Measurements on N (Pa-3) find a highest zone-centre phonon of 2328 cm⁻¹ (Raman). rVV10 gives α-N (Pa-3) (remark: without LO-TO splitting) a highest zone-center phonon of 2366 cm⁻¹.
PBEsol gives ZrPdIn intermetallic (P63/mmc, hexagonal) (remark: without LO-TO splitting) a highest zone-center phonon of 237 cm⁻¹.
rVV10 gives GaBr2I (P-1, triclinic) (pressurized to 2 GPa) (remark: without LO-TO splitting) a highest zone-center phonon of 295 cm⁻¹.
PBEsol gives ordered CaHf0.5Zr0.5Sb0.5P1.5 (Pm, monoclinic) (pressurized to 1 GPa) (remark: without LO-TO splitting) a highest zone-center phonon of 325 cm⁻¹.
MACE-MPA-0 (machine-learned potential) predicts that ThCr2Si2-type SrCo2Si2 (I4/mmm) (-0.5% biaxial strain in the (001) plane) (remark: without LO-TO splitting) has a highest zone-center phonon of 328 cm⁻¹.
PBEsol predicts that the tantalum cobalt boride TaCo2B2 (I4/mmm, tetragonal) (under biaxial strain of -2.25% in the (110) plane) (remark: without LO-TO splitting) has a highest zone-center phonon of 745 cm⁻¹.
HSE06 gives Ba4O3 (P-43m) (+2.4% biaxial strain in the (111) plane) (remark: without LO-TO splitting) a highest zone-center phonon of 320 cm⁻¹.
r²SCAN predicts that TaRuRhGa intermetallic (F-43m, cubic) (remark: without LO-TO splitting) has a highest zone-center phonon of 188 cm⁻¹.